{"formula": "T′-La2CuO4", "sg": "I4/mmm", "case": "+3% biaxial strain in the (110) plane, other dimensions held", "xc": "HISS", "remark": "without LO-TO splitting", "highest phonon wavenumber at q = 0 (without LO–TO splitting) [cm-1]": 496, "lab value": "unstrained La2CuO4 (Cmce): highest zone-centre phonon 684 cm⁻¹ (10 K, infrared reflectance with Kramers-Kronig analysis)"}
{"formula": "NbTiSe4", "sg": "No. 10", "xc": "rVV10", "remark": "without LO-TO splitting", "highest phonon wavenumber at q = 0 (without LO–TO splitting) [cm-1]": 288}
{"formula": "delafossite CoPdO2", "sg": "No. 166", "xc": "HSE12s", "remark": "without LO-TO splitting", "highest phonon wavenumber at q = 0 (without LO–TO splitting) [cm-1]": 790, "lab value": "highest zone-centre phonon 730 cm⁻¹ (delafossite, single crystal)"}
{"formula": "NaBaSeF", "sg": "P4/nmm", "xc": "PET-MAD-S 1.6 (machine-learned potential)", "remark": "without LO-TO splitting", "highest phonon wavenumber at q = 0 (without LO–TO splitting) [cm-1]": 298}
{"formula": "InCd2CuS4", "sg": "No. 121", "xc": "DFT-PBEsol", "remark": "without LO-TO splitting", "highest phonon wavenumber at q = 0 (without LO–TO splitting) [cm-1]": 304}
{"formula": "Mg2C", "sg": "Fm-3m", "case": "+3% biaxial strain in the (001) plane, other dimensions held", "xc": "hybrid DFT (HSE06)", "remark": "without LO-TO splitting", "highest phonon wavenumber at q = 0 (without LO–TO splitting) [cm-1]": 386}
{"formula": "ZnLa2Ca", "sg": "No. 123", "case": "(100) biaxial strain, ε = -1.6%", "xc": "PET-OMat-S (machine-learned potential)", "remark": "without LO-TO splitting", "highest phonon wavenumber at q = 0 (without LO–TO splitting) [cm-1]": 141}
{"formula": "Ag3RbSe2", "sg": "No. 164", "xc": "DFT-PBEsol", "remark": "without LO-TO splitting", "highest phonon wavenumber at q = 0 (without LO–TO splitting) [cm-1]": 271}